Simulation summary

Formula  Symmetry  Theory  Remark  Result  experiment
hexagonal SmPO4  -  r²SCAN  -  maximum phonon frequency 1165 cm⁻¹; zone-center wavenumber ν_LO of the highest longitudinal mode 1163 cm⁻¹; ⟨ω_ph⟩ 468 cm⁻¹; Debye temperature from the first moment of the phonon density of states 898 K; widest gap in the phonon density of states 322 cm⁻¹; phonon zero-point energy E_ZP 87.1 meV/atom  -
monoclinic GaTe  C2/m  r²SCAN+rVV10  -  maximum phonon frequency 285 cm⁻¹; ⟨ω_ph⟩ 135 cm⁻¹; Debye temperature from the first moment of the phonon density of states 258 K; widest gap in the phonon density of states 50 cm⁻¹; phonon zero-point energy E_ZP 25.0 meV/atom; specific heat c_v at 298 K 0.242 J g⁻¹ K⁻¹  Debye temperature = 158 K (monoclinic)
monoclinic BaY2Ge3O10  P2_1/m, no. 11  r²SCAN  -  maximum phonon frequency 868 cm⁻¹; zone-center wavenumber ν_LO of the highest longitudinal mode 868 cm⁻¹; ⟨ω_ph⟩ 365 cm⁻¹; Debye temperature from the first moment of the phonon density of states 700 K; widest gap in the phonon density of states 163 cm⁻¹; phonon zero-point energy E_ZP 67.9 meV/atom  -
Na10SrSn12  I-43m  r²SCAN  -  maximum phonon frequency 171 cm⁻¹; ⟨ω_ph⟩ 105 cm⁻¹; Debye temperature from the first moment of the phonon density of states 202 K; widest gap in the phonon density of states 0 cm⁻¹; phonon zero-point energy E_ZP 19.6 meV/atom; specific heat c_v at 298 K 0.321 J g⁻¹ K⁻¹  -
monoclinic Sr2Bi2O2Se3  C2/m, no. 12  r²SCAN  -  maximum phonon frequency 572 cm⁻¹; zone-center wavenumber ν_LO of the highest longitudinal mode 572 cm⁻¹; ⟨ω_ph⟩ 166 cm⁻¹; Debye temperature from the first moment of the phonon density of states 319 K; widest gap in the phonon density of states 150 cm⁻¹; phonon zero-point energy E_ZP 30.9 meV/atom  -
tetragonal CaPd2P2  I4/mmm, no. 139  r²SCAN  -  maximum phonon frequency 457 cm⁻¹; ⟨ω_ph⟩ 181 cm⁻¹; Debye temperature from the first moment of the phonon density of states 348 K; widest gap in the phonon density of states 133 cm⁻¹; phonon zero-point energy E_ZP 33.8 meV/atom; specific heat c_v at 298 K 0.366 J g⁻¹ K⁻¹  Debye temperature = 278 K (single crystal, calorimetric, relaxation calorimetry)
tetragonal La2ReO5  I4/m, no. 87  r²SCAN  -  maximum phonon frequency 768 cm⁻¹; ⟨ω_ph⟩ 305 cm⁻¹; Debye temperature from the first moment of the phonon density of states 585 K; widest gap in the phonon density of states 59 cm⁻¹; phonon zero-point energy E_ZP 56.8 meV/atom; specific heat c_v at 298 K 0.298 J g⁻¹ K⁻¹  -
monoclinic NaDyNiWO6  P2_1, no. 4  r²SCAN+U  -  maximum phonon frequency 888 cm⁻¹; zone-center wavenumber ν_LO of the highest longitudinal mode 888 cm⁻¹; ⟨ω_ph⟩ 347 cm⁻¹; Debye temperature from the first moment of the phonon density of states 665 K; widest gap in the phonon density of states 14 cm⁻¹; phonon zero-point energy E_ZP 64.5 meV/atom  -
HoVO4  I41/amd  r²SCAN  -  maximum phonon frequency 976 cm⁻¹; zone-center wavenumber ν_LO of the highest longitudinal mode 972 cm⁻¹; ⟨ω_ph⟩ 387 cm⁻¹; Debye temperature from the first moment of the phonon density of states 742 K; widest gap in the phonon density of states 267 cm⁻¹; phonon zero-point energy E_ZP 71.9 meV/atom  -
Ba4Y2Cu6O13  Pmmm  r²SCAN  may be too low, without LO-TO splitting  maximum phonon frequency 665 cm⁻¹  -
cubic AlMo4S8  F-43m, no. 216  r²SCAN  -  maximum phonon frequency 483 cm⁻¹; zone-center wavenumber ν_LO of the highest longitudinal mode 474 cm⁻¹; ⟨ω_ph⟩ 280 cm⁻¹; Debye temperature from the first moment of the phonon density of states 537 K; widest gap in the phonon density of states 38 cm⁻¹; phonon zero-point energy E_ZP 52.1 meV/atom  -
bytízite (Cu3SbSe3)  -  r²SCAN  -  maximum phonon frequency 223 cm⁻¹; ⟨ω_ph⟩ 124 cm⁻¹; Debye temperature from the first moment of the phonon density of states 237 K; widest gap in the phonon density of states 0 cm⁻¹; phonon zero-point energy E_ZP 23.0 meV/atom; specific heat c_v at 298 K 0.307 J g⁻¹ K⁻¹  -
hexagonal Eu2PdSi3  P6/mmm, no. 191  r²SCAN  -  maximum phonon frequency 437 cm⁻¹; ⟨ω_ph⟩ 187 cm⁻¹; Debye temperature from the first moment of the phonon density of states 359 K; widest gap in the phonon density of states 42 cm⁻¹; phonon zero-point energy E_ZP 34.8 meV/atom; specific heat c_v at 298 K 0.278 J g⁻¹ K⁻¹  -
monoclinic BaAgRu2O8  C2/m, no. 12  r²SCAN  has imaginary modes; may be too low, without LO-TO splitting  maximum phonon frequency 849 cm⁻¹  -
orthorhombic ScGe2  Cmcm, no. 63  r²SCAN  -  maximum phonon frequency 275 cm⁻¹; ⟨ω_ph⟩ 165 cm⁻¹; Debye temperature from the first moment of the phonon density of states 317 K; widest gap in the phonon density of states 0 cm⁻¹; phonon zero-point energy E_ZP 30.8 meV/atom; specific heat c_v at 298 K 0.371 J g⁻¹ K⁻¹  -
FeSn(PO4)2  P21/m  r²SCAN+U  -  maximum phonon frequency 1275 cm⁻¹; zone-center wavenumber ν_LO of the highest longitudinal mode 1273 cm⁻¹; ⟨ω_ph⟩ 485 cm⁻¹; Debye temperature from the first moment of the phonon density of states 931 K; widest gap in the phonon density of states 196 cm⁻¹; phonon zero-point energy E_ZP 90.3 meV/atom  -